Benchmark for CuBiW2O8 (P1)

Direct gap
- calculated, vdW-DF-C09: 1.07 eV
- calculated, DFT (PBEsol): 1.21 eV
- calculated, DFT (r2SCAN): 1.32 eV
- calculated, evGW0@PBEsol: 2.60 eV
- calculated, DFT (LDA): 1.02 eV
- calculated, GW (G0W0@r2SCAN): 2.14 eV
- calculated, WC: 1.29 eV
- calculated, hybrid DFT (HSE06): 2.37 eV
- calculated, DD-r2SCANH: 2.54 eV
- calculated, AM05: 1.21 eV
- calculated, optB86b-vdW: 1.33 eV
- calculated, TASK: 1.44 eV
- calculated, MGGAC: 1.43 eV
- calculated, rVV10: 1.37 eV
- lab: 1.91 eV (smallest direct gap, powder, UV-visible absorption)
- lab: 1.95 eV (smallest direct gap, powder, optical absorption)

Band gap
- calculated, hybrid DFT (HSE06): 2.30 eV
- calculated, DFT (LDA): 0.91 eV
- calculated, WC: 1.23 eV
- calculated, GW (G0W0@r2SCAN): 2.12 eV
- calculated, HSEsol: 2.51 eV
- calculated, vdW-DF-C09: 0.97 eV
- calculated, AM05: 1.14 eV
- calculated, sX-LDA: 2.38 eV
- calculated, DFT (PBEsol): 1.23 eV
- calculated, DFT (r2SCAN): 1.21 eV
- calculated, DD-r2SCANH: 2.47 eV
- calculated, OFR2: 1.23 eV
- calculated, TASK: 1.25 eV
- calculated, optB86b-vdW: 1.26 eV
- lab: 1.8 eV (powder, UV-visible absorption)
- lab: 1.97 eV (powder, band-edge photoluminescence)

Volume
- calculated, DFT (LDA): 12.57 Å³/atom
- calculated, DFT (PBEsol): 13.26 Å³/atom
- calculated, PET-MAD-S 1.6 (machine-learned potential): 13.31 Å³/atom
- calculated, HSEsol: 13.08 Å³/atom
- calculated, vdW-DF-C09: 13.14 Å³/atom
- calculated, hybrid DFT (HSE06): 13.5 Å³/atom
- calculated, PET-MAD-S 1.6+D3(BJ) (machine-learned potential): 13.1 Å³/atom
- calculated, DFT (r2SCAN): 13.32 Å³/atom
- lab: 13.12 Å³/atom (diffraction)